Simulation summary

When HfMoCN in P3m1, #156 is calculated with PET-OMat-S (machine-learned potential), the isotropic shear modulus μ (Hill approximation) is 178.3 GPa, the E_VRH is 443.1 GPa, the C11 is 545.5 GPa, the C12 is 165.2 GPa, the C13 is 122.6 GPa and the C33 is 672.8 GPa. When HfNb2O6 in C222, #21 is calculated with LDA, the DOS within ~0.2 eV of EF is 0.619 states/eV per atom. When Mo2S2SeTe in P3m1 (-0.5% biaxial strain in the (0001) plane) is calculated with rVV10 (remark: doubtful), the electron effective mass m* is 0.69 m_0. When β-Nb2N is calculated with LDA (remark: doubtful: it includes the strain energy of another functional's geometry), the heat of formation is -1.24 eV per atom. Experimentally, it has a formation enthalpy of -255.6 kJ/mol (298.15 K, combustion bomb calorimetry). When Au2WS4 in P-42m (-1.5% uniaxial strain along [110]) is calculated with PBE+D3(BJ) (remark: doubtful), the ε∞ (isotropic average) is 7.261 and the isotropically averaged refractive index n(λ → ∞) is 2.695. When SrCaHf2O6 in P4/mmm is calculated with PBE, the V/N is 14.0 A^3/atom. When beta-NaS (+3% biaxial strain in the (11-20) plane, other dimensions held) is calculated with PBEsol, the electron effective mass m* is 0.45 m_0. We ran PBE+U on ordered Ba0.5Ca0.5TiO3 in P4/mmm, #123 (on the lattice of BaSrTi2O6) and found that its calculated Eg^dir is 2.479 eV.